DFT results

| formula | space group | system | functional | result | observed |
|---|---|---|---|---|---|
| Fe3Pd | Pmmn | - | GGA-PBEsol | volume 12.4 Å^3/atom | Fe3Pd (Pm-3m): volume 13.91 Å³/atom (diffraction) |
| Hf3Cu | P4/mmm | - | r²SCAN | DOS near EF (about ±0.2 eV) 0.796 states/eV per atom; avg. Fermi velocity vF 2.740 10⁵ m/s; arithmetic mean of the Voigt and Reuss shear moduli 53.99 GPa; isotropic Young's modulus in the Voigt–Reuss–Hill (VRH) scheme 140.7 GPa; isotropic Poisson ratio (VRH) 0.303; aggregate compressional wave velocity VP 3.861 km/s | - |
| ordered AlP0.5As0.5 | Pmn21 | - | GGA-PBEsol | bulk modulus K 79 GPa | - |
| PSeCl | P21/m | - | HSE06+D3(BJ) | strong-absorption edge at α = 10 × 10⁴ cm⁻¹ 2.548 eV; 589 nm reflectivity 29.96 %; refractive index at a wavelength of 589 nm 3.404; optical extinction coefficient at a wavelength of 589 nm 0.212; refractive index at a wavelength of 193 nm 1.572; optical extinction coefficient at a wavelength of 193 nm 2.257 | - |
| Rb4HfSe4 | I-42m | - | r²SCAN | volume 49.8 Å^3/atom | - |
| MgIr2Ga2 | P4/mbm | - | OFR2 | formation energy -0.48 eV/atom | - |
| Ga4AlN2P3 | R3m | - | GGA-PBEsol | formation energy -0.36 eV/atom | - |
| zinc-blende TiC | - | - | WC | formation energy -0.16 eV/atom | TiC (Fm-3m): formation enthalpy -44.1 kcal/mol (298 K, composition TiC0.996, corrected with newer TiO2 formation heat, combustion calorimetry) |
| SiTe2 | I4/mcm | at p = 3 GPa | WC | DOS near EF (about ±0.2 eV) 0.520 states/eV per atom | - |
| Al3B4N7 | R3m | -0.5% uniaxial strain along [11-20] | r²SCAN | hole conductivity effective mass (directional harmonic mean) 0.881 m0; strain energy per atom 0.294 meV atom⁻¹; uniaxial tensile stress (negative in compression) -2.050 GPa | - |
| ordered Sn0.5Ge0.5Bi2Se4 | - | nanosheet, isotropic in-plane strain of +2% | LDA | calculated Eg 0.00 eV | - |
| Ba2FeMoO6 | P4/mmm | - | PBEsol+SOC | DOS near EF (about ±0.2 eV) 0.323 states/eV per atom; highest spin magnetic moment among all atomic sites 3.545 μ_B; largest absolute orbital contribution to an atom's magnetic moment 0.064 μ_B | Ba2FeMoO6 (Fm-3m): ordered moment 4.1 μB (for Fe, 10 K, neutron powder diffraction) |
| SbN9 | R-3 | at 0.5 GPa | HSE12s | calculated min. direct gap 3.822 eV; median photon energy of the optical transitions 6.796 eV | - |
| TiTa2 | P63/mmc | - | HSE | formation energy 0.31 eV/atom | - |
| V2MoGe6 | C222 | - | PET-OMAD-S (machine-learned potential) | arithmetic mean of the Voigt and Reuss shear moduli 106.3 GPa; isotropic Young's modulus in the Voigt–Reuss–Hill (VRH) scheme 258.8 GPa; isotropic Poisson ratio (VRH) 0.217; aggregate compressional wave velocity VP 6.021 km/s; isotropic aggregate VS 3.621 km/s; Debye temperature ΘD from the average sound velocity 489.9 K | - |
| alpha-B2O3 | - | +3% uniaxial deformation along [0001] | HSE06@PBE | calculated Eg 8.46 eV | unstrained B2O3 (α, hexagonal, P3121): band gap 9.0 eV |